First-principles data

We ran PBE on ZrPt (P63/mmc) and found that its cell volume per atom is 20.9 Å³ per atom. In experiments on ZrPt (Pm-3m), the volume is 18.13 Å³/atom (diffraction).
When KF3 (I41/amd) is calculated with r2SCAN, the cell volume per atom is 16.1 Å³ per atom.
When Ni4BeGe (P4/mmm) is calculated with r2SCAN, the cell volume per atom is 10.2 Å³ per atom.
When MgFe2O3 (C2) is calculated with r2SCAN+U, the cell volume per atom is 10.0 Å³ per atom.